Crystal; Symmetry; Case; Theory; Remark; Theoretical band gap [eV]; measured
Sn2GeC3N8; Pm; -; PBE+D3; -; 0.68; -
Heusler InAg₂Li; Fm3̄m, cubic; (110) surface, 4.7 Å thin film; r2SCAN; -; 0.00; -
beta-Nb₂N; -; (101̄0) surface, 18.2 Å thin film; revPBE; -; 0.00; bulk Nb2N (hexagonal, P63/mmc): band gap = 0 eV (a metal, no gap)
GeSb₂Se₄; R3m, rhombohedral; -; vdW-DF2; -; 0.33; -
α-quartz SiO2; P3221; -; rSCAN; -; 6.49; band gap = 9.0 eV (quartz, approximate)
PbCdI4; P2/m; sheet, 2 layers; HSE06; -; 3.05; -
CuPt-ordered Ga₀.₅Al₀.₅As; -; -; HSE06@PBE; -; 1.57; -
In2NP; P3m1; (11-20) surface, 3.9 Å film; HSE06; -; 2.42; -
GeSSe; P3m1, trigonal; two-dimensional structure, N = 3 layers; r²SCAN+D3(BJ); doubtful: so small a gap may close between the k-points; 0.04; -
Ge₂Si₂N₄SO; Cm, monoclinic; -; SCAN; -; 3.79; -
Co₄FeMn₃B₄; Amm2, orthorhombic; -; PBEsol; -; 0.00; -
HfPtSi2; Pmn21; (100) surface, 6.2 Å film; PBEsol; -; 0.00; -
ordered Sn₀.₅Ge₀.₅; F4̄3m, cubic; (110) surface, 6.6 Å slab, dangling bonds saturated with H; PW91; -; 0.84; -
Zn₂MgTe₃; Imm2, orthorhombic; (100) surface, 10.9 Å thin film; r²SCAN+D3(BJ); -; 2.39; -
LiSbS2; C2/c; (001) surface, 5.5 Å film; PBE+D3(BJ); -; 0.71; -
InCr₂; I4/mmm, tetragonal; (110) surface, 10.6 Å thin film; PBEsol; -; 0.00; -
MoTe₄Br; P1̄, triclinic; two-dimensional structure, N = 2 layers; HSE06@PBE; -; 1.40; -
hexagonal Na3P; P63/mmc; -; HSE06@PBE; doubtful: the k-mesh, or the interpolation on it, may be too coarse; 1.13; -
SiTe₂; I4̄2d, tetragonal; -; mBJ; -; 1.49; -
Fe; Fm3̄m, cubic; (111) surface, 5.9 Å thin film; PW91; doubtful; 0.00; bulk Fe (Im-3m): band gap = 0 eV (a metal, no gap)
W₃V; Cmmm, orthorhombic; (010) surface, 6.7 Å thin film; PBEsol; -; 0.00; -
GeSe₂; I4̄2d, tetragonal; (110) surface, 8.6 Å thin film; HSE06@PBE; -; 2.42; bulk GeSe2 (amorphous): optical gap = 2.2 eV (optical absorption)
HfBa₂O₄; I4/mmm, tetragonal; (001) surface, 20.4 Å thin film; HSE06@PBE; -; 4.08; -
rutile HfO₂; P4₂/mnm, tetragonal; (001) surface, 8.0 Å thin film; GLLB-SC; -; 6.36; bulk HfO2 (amorphous): band gap = 5.7 eV (electron energy loss spectroscopy)
MgGaAlO₄; R3m, rhombohedral; (112̄0) surface, 7.9 Å thin film; LDA; -; 2.46; -
zinc-blende AlAs; F-43m; (110) surface, 6.0 Å film; vdW-DF; -; 0.74; bulk AlAs (F-43m): band gap = 2.2 eV (298 K)
Ag; Fm3̄m, cubic; (110) surface, 8.6 Å thin film; PBE; -; 0.00; bulk Ag (Fm-3m): band gap = 0 eV (a metal, no gap)
AgAl3; C2/m; (010) surface, 4.4 Å film; PBE+D3(BJ); -; 0.00; -
MgSiN₂; P3m1, trigonal; -; HSE06@PBE; -; 2.86; MgSiN2 (Pna21): band gap = 5.6 eV (X-ray emission and absorption)
HInO2; Pmn21; (100) surface, 6.7 Å film; PBE+D4; -; 1.58; HInO2 (Pmn21): optical gap = 3.7 eV (at an unstated temperature, by diffuse reflectance, on a powder)
ordered MgSe₀.₅S₀.₅; P4/mmm, tetragonal; -; GW (G0W0@PBE); -; 3.28; -
PdTa₂S₆; C2/m, monoclinic; -; vdW-DF-cx; -; 0.00; PdTa2S6 (C2/m): band gap = 0.82 eV (nanostructure, 3 layers)